Formula & Symmetry & Case & Functional & Remark & Result & experiment \\
\hline
Al$_{2}$NaKPo$_{3}$Te & C2 & - & DFT-PBEsol & doubtful & static k value 18 & - \\
CaIn2Ga2 & P-3m1 & - & DFT-r2SCAN & - & N(E) within ~0.2 eV of E$_{F}$ 0.331 states/eV per atom; direction-averaged Drude plasma frequency 4.498 eV; in-plane Drude plasma frequency 4.284 eV; intraband plasma frequency ω$_{p}$ (E ∥ c) 4.897 eV; ρ × λ (directional average) 19.82 10⁻¹⁶ Ω m²; basal-plane ρλ 20.98 10⁻¹⁶ Ω m² & - \\
GaZnY & P6$_{3}$mc & P = 4 GPa & DFT-r2SCAN & - & volume change -4.461 % & - \\
In$_{2}$HgTe$_{4}$ & P$\bar{4}$2m & - & r2SCAN+D3(BJ) & - & formation energy per atom -0.4 eV atom⁻¹ & - \\
ordered Mg$_{0.2}$Cd$_{0.8}$Se & I$\bar{4}$ & - & DFT-r2SCAN & - & minimum optical phonon frequency ω$_{min}$ at the Γ point (imaginary modes negative) 48.92 1/cm & - \\
Au$_{5}$Ru & Cmmm & - & DFT-HSE06 & doubtful: the cell isn't fully relaxed & N(E) within ~0.2 eV of E$_{F}$ 0.324 states/eV per atom; DOS spin polarization near E$_{F}$ -30.95 %; largest atomic spin magnetic moment 2.313 Bohr magnetons & - \\
AlGaCuIr & Cmme & - & DFT-r2SCAN & - & N(E) within ~0.2 eV of E$_{F}$ 0.082 states/eV per atom & - \\
wurtzite zinc telluride & - & +2.4% shear, axes [11$\bar{2}$0] and [0001] & DFT-HSE06 & - & calculated energy band gap 2.2 eV & ZnTe (P63mc): band gap 2.3 eV (nanostructure, micro-photoluminescence of single nanowires at room temperature) \\
B19 PtTi & - & ε_[001] = +3%, uniaxial & MEAM (force field) & - & volume 16 Å3/atom & unstrained PtTi (Pm-3m): volume 16.26 Å³/atom (diffraction) \\
MgSc$_{3}$O & Pm$\bar{3}$m & - & DFT-r2SCAN & - & electrical resistivity at 300 K 28 micro-ohm cm & - \\
Sn$_{3}$LaP$_{4}$ & Pm$\bar{3}$m & - & DFT-PBEsol & - & bulk modulus K 75 GPa & - \\
Sr$_{2}$Ba$_{2}$P$_{2}$O & I4/mmm & - & DFT-HSE06 & - & volume 28 Å3/atom & - \\
YSi2 & P6/mmm & +2.4% uniaxial strain along [1-100] & DFT-PBEsol & - & volume 19 Å3/atom & unstrained YSi2 (P6/mmm): volume 17.53 Å³/atom (diffraction) \\
Pb$_{2}$Cs$_{2}$I$_{5}$Br & Amm2 & - & PET-OMat-S (machine-learned potential) & - & formation energy per atom -1.2 eV atom⁻¹ & - \\
Zr$_{5}$HfC$_{3}$N$_{3}$ & P3m1 & - & HSE03+SOC & - & calculated energy band gap 0.0 eV & - \\
HgZn$_{2}$Ge$_{3}$As$_{6}$ & C2 & - & DFT-r2SCAN & - & D$_{calc}$ 5.885 g/cc; mean nearest-neighbor separation 2.454 Å; lattice parameter a 12.93 Å; lattice parameter b 5.688 Å; c-axis lattice parameter 8.131 Å; lattice angle β of the conventional cell 109.5 degrees & - \\